DFT results

hexagonal YAlGe in P-6m2; PBEsol; formation enthalpy: -0.66 eV/atom
In3BSbPAs2 in Cm; r2SCAN; near-Fermi-level density of states (DOS, window half-width ≈ 0.2 eV): 0.056 states/eV per atom
monoclinic Rb<sub>2</sub>HfBr<sub>4</sub>I<sub>2</sub> in C2/m, uniaxially strained by -1.2% along [010]; PBEsol; total (electronic + ionic) dielectric constant: 8.1
orthorhombic Hf<sub>2</sub>Zr<sub>2</sub>CN<sub>3</sub> in Pmm2, keeping the Hf<sub>2</sub>Ti<sub>2</sub>CN<sub>3</sub> lattice; r2SCAN; average distance from each atom to its closest neighbor: 2.196 angstrom; mean bond length between the Zr site and its 6 nearest neighbours: 2.222 angstrom
trigonal Ta<sub>2</sub>Mo<sub>3</sub>VC<sub>3</sub> in P3m1, keeping the Ta<sub>2</sub>Nb<sub>3</sub>VC<sub>3</sub> lattice; r2SCAN; 300 K lattice-scattering resistivity in the basal plane: 34.01 μΩ-cm; 300 K lattice-scattering resistivity along c: 55.59 μΩ-cm; λ<sub>e</sub>-ph: 0.471; mean free path of electrons at 300 K: 3.919 nm
monoclinic LiC<sub>2</sub>S<sub>2</sub> in C2/m; r2SCAN; hole effective mass m<sub>h</sub>* harmonically averaged over directions: 0.820 mₑ
tetragonal ordered YZrGe<sub>0.5</sub>Si<sub>0.5</sub> in P4mm; SCAN; volume: 22.8 Å³/atom
orthorhombic La<sub>2</sub>AlSi<sub>2</sub> in Immm; r2SCAN (remark: without LO-TO splitting); highest optical phonon frequency at Γ: 306 cm⁻¹
Sc2YN3 in P21/m; AK13 (remark: doubtful); electron effective mass m*: 0.31 mₑ
tetragonal CuInGa<sub>4</sub>Se<sub>8</sub> in P-42m; PET-OMAD-S (machine-learned potential); isotropic shear modulus μ (Hill approximation): 22.64 GPa; isotropic Young's modulus in the Voigt–Reuss–Hill (VRH) scheme: 57.17 GPa; elastic stiffness constant C<sub>11</sub>: 61.33 GPa; elastic stiffness constant C<sub>12</sub>: 38.81 GPa; elastic stiffness constant C<sub>13</sub>: 27.05 GPa; elastic stiffness constant C<sub>33</sub>: 55.38 GPa
tetragonal ScSbSe in I4/mmm; PBEsol; lattice parameter along the a axis: 3.996 angstrom; c-axis length: 16.82 angstrom; density: 6.074 g/cc; average distance from each atom to its closest neighbor: 2.746 angstrom
orthorhombic Ti<sub>2</sub>RuSi<sub>2</sub> in Immm, ε<sub>biax</sub> = -0.8% in the (001) plane; HSE06; volume: 14.3 Å³/atom
cubic Na<sub>2</sub>AuBr in Fm-3m; PBEsol; formation enthalpy: -0.73 eV/atom
orthorhombic Pb<sub>3</sub>O<sub>4</sub> in Pbam, uniaxially strained by +4.5% along [010]; LDA; volume: 16.2 Å³/atom; vs measured: unstrained Pb3O4 (P42/mbc): volume = 18.20 Å³/atom (293 K, diffraction)
monoclinic TaW<sub>2</sub>Ti in Pm; PET-OMAD-S (machine-learned potential) (remark: without LO-TO splitting); highest optical phonon frequency at Γ: 244 cm⁻¹
rhombohedral CdAlPS in R3m; HSE06; calculated E<sub>g</sub>: 2.80 eV